First-principles data

Within HISS, Ca$_2$Cu$_2$Sn (Cmmm, #65) (on the lattice of Y2Cu2Sn) is found to have a calculated band gap E$_g$ of 0.00 eV.
Within HSE06, Ga2In2AlN5 (R-3m) is found to have a calculated band gap E$_g$ of 2.32 eV.
Ga$_5$As$_3$Sb$_2$ (I$\bar{4}$m2, #119) (on the lattice of In5As3Sb2) was studied in HSE06, where its calculated band gap E$_g$ equals 0.00 eV. Experimentally, GaAs0.6Sb0.4 (alloy, F-43m) has a band gap of 0.95 eV (298 K, E0 transition; flash-evaporated films and bulk samples, optical measurement).
Within HSE06, ordered Ba0.5Sr0.5HfO3 (R3) (at 2.5 GPa) is found to have a calculated band gap E$_g$ of 6.10 eV.
Y3InS6 (R3) was studied in HSE06, where its calculated band gap E$_g$ equals 2.86 eV.
Within r2SCAN, Rb$_2$NaRhI$_4$Br$_2$ (C2/m, #12) is found to have a calculated band gap E$_g$ of 1.58 eV.
AgAlO2 (P63/mmc) (+3.38% shear strain between [11-20] and [0001]) was studied in HSE06, where its calculated band gap E$_g$ equals 2.88 eV. Measurements on unstrained AgAlO2 (Pna21) find a band gap of 2.83 eV.
Within MS-B86bl, Y$_3$PtAl$_3$Sn$_2$ (P$\bar{6}$2m, #189) is found to have a calculated band gap E$_g$ of 0.00 eV.